crystal	symmetry	case	method	remark	V/N [A^3/atom]	experiment
Pd7Al	I4/mmm	-	DFT-PBEsol	-	14.4	-
orthorhombic CoPtNiSi3	Pmm2	-2.4% uniaxial strain along [100]	PET-OMat-S (machine-learned potential)	doubtful: it relaxed to a cell whose proportions differ from the given one's by over 8%	13.8	-
tetragonal FePt3	I4/mmm	-0.75% biaxial strain in the (001) plane	DFT-PBEsol	-	14.2	unstrained FePt3 (Pm-3m): volume = 14.42 Å³/atom (diffraction)
rhombohedral Hf3Se5Te	R3	-	r2SCAN+D3(BJ)	-	26.3	-
tetragonal silicon dioxide (SiO2)	I-42d	at 6 GPa	DFT-PBEsol	-	12.3	SiO2 (P3221) at ambient pressure: volume = 12.55 Å³/atom (diffraction)
Pt3RhCo6	P3m1	-	DFT-PBEsol	-	12.5	-
orthorhombic Lu2RhCuGe4	Amm2	-	MACE-MPA-0 (machine-learned potential)	-	18.4	-
tetragonal Ru8Cu	I4/mmm	-	PET-OMat-S (machine-learned potential)	-	13.7	-
CoNi2Cu2	P-3m1	-	DFT-PBEsol	-	10.8	-
monoclinic ordered Cd0.5Hg0.5S	P21	-	DFT-PBEsol	-	25.0	-
rhombohedral ordered Ga1.25Al0.75NSb	R3m	-	DFT (r2SCAN)	-	17.9	-
rhombohedral Y4SeS2	R-3m	-	rev-vdW-DF2	-	23.7	-
PTeF3	Pmn21	at 8 GPa	r2SCAN+D3(BJ)	-	15.7	-
tetragonal ZrPd2Cu	I4/mmm	-3% biaxial strain in the (110) plane	SevenNet-l3i5 (machine-learned potential)	-	15.6	-
rhombohedral Sc4Pd2AgIn	R-3m	-0.5% biaxial strain in the (11-20) plane	DFT-PBEsol	-	18.9	-
Pb2SnMgTe4	C2/m	-	DFT-PBEsol	-	31.0	-
monoclinic C2H6Zn	P21/c	at 6 GPa	PET-OMat-S+D3(BJ) (machine-learned potential)	-	7.3	-
cubic LiScPdNi	F-43m	-	DFT (LDA)	-	13.8	-
MgZnTiO4	Cm	-	MACE-MPA-0+D3(BJ) (machine-learned potential)	-	11.9	-
tetragonal W2CoB2	P4/mbm	-	SevenNet-0 (machine-learned potential)	-	10.5	W2CoB2 (Immm): volume = 10.26 Å³/atom (diffraction)
Rb2Pb2PAs	P3m1	-	DFT (r2SCAN)	-	34.4	-
tetragonal ordered Mg0.4Cd0.6Se	I-4m2	-	BLYP	-	29.7	-
tetragonal Ta2AuNiCu2In2	P-4m2	-	optPBE-vdW	-	16.5	-
Ta2WMo6	C2/m	+2% uniaxial strain along [001]	DFT (r2SCAN)	-	16.2	-
orthorhombic VFe2Pd6	Fmmm	-2% uniaxial strain along [001]	DFT (r2SCAN)	doubtful	14.2	-
orthorhombic ZnGeN2	Pna21	-	DFT (r2SCAN)	-	11.4	volume = 11.40 Å³/atom (diffraction)
monoclinic C10H8N6	P21	at 1.5 GPa	DFT (LDA)	-	8.8	C10H8N6 (P21) at ambient pressure: volume = 10.59 Å³/atom (172 K, diffraction)
Lu2S3	Pnma	-1% uniaxial strain along [001]	DFT (r2SCAN)	-	20.3	-
Li4OBr2	I4/mmm	-	DFT-PBEsol	-	14.6	-
monoclinic Ni2Co3RuSi4	P2/m	-	SevenNet-0 (machine-learned potential)	-	12.1	-
tetragonal V2Pd3	I4/mmm	+1.5% uniaxial strain along [110]	PET-MAD-S 1.6 (machine-learned potential)	-	14.2	-
C8H6N2O2Te4	P-1	at 8 GPa	r2SCAN+D3(BJ)	-	11.1	-